First-principles data

| Compound | Symmetry | Method | Remark | Theoretical bandgap energy [eV] | lab value |
|---|---|---|---|---|---|
| tetragonal ZrSrN2 | No. 129 | DD-r²SCANH with spin-orbit coupling | - | 2.7 | - |
| monoclinic TiMgHo2O6 | No. 4 | hybrid DFT (HSE06) | 4f levels left out | 3.7 | - |
| rhombohedral RbIO3 | No. 160 | DD-r²SCANH with spin-orbit coupling | - | 5.0 | band gap = 4.0 eV (powder) |
| monoclinic Zr2Se3S3 | No. 6 | hybrid DFT (HSE06) | - | 1.3 | - |
| La2O2Te | I4/mmm | an optimally tuned hybrid with spin-orbit coupling | - | 3.1 | - |
| K2Ca(CO3)2 | P-3m1 | DFT (r2SCAN) | - | 4.8 | - |
| tetragonal MgCs4Br6 | No. 140 | DFT (r2SCAN) | - | 4.5 | - |
| DyBO3 | P212121 | hybrid DFT (HSE06) | 4f levels left out | 7.0 | - |
| rhombohedral Re2TlNaO8 | No. 148 | r²SCAN+rVV10 | - | 4.4 | - |
| tetragonal AgYTe2 | No. 113 | hybrid DFT (HSE06) | - | 1.4 | - |
| KH4ClF4 | I41/a | hybrid DFT (HSE06) | - | 7.6 | - |
| trigonal CdSrAsH | No. 156 | DD-r²SCANH with spin-orbit coupling | - | 2.0 | - |
| orthorhombic BiSeI | No. 62 | hybrid DFT (HSE06) | - | 2.2 | band gap = 1.29 eV (powder, diffuse reflectance) |
| tetragonal Be2Cu3H | No. 119 | DFT (r2SCAN) | - | 0.0 | - |
| hexagonal Li2S2 | No. 194 | hybrid DFT (HSE06) | - | 2.1 | - |
| tetragonal Bi2ZnSrRb2 | No. 119 | hybrid DFT (HSE06) | - | 0.4 | - |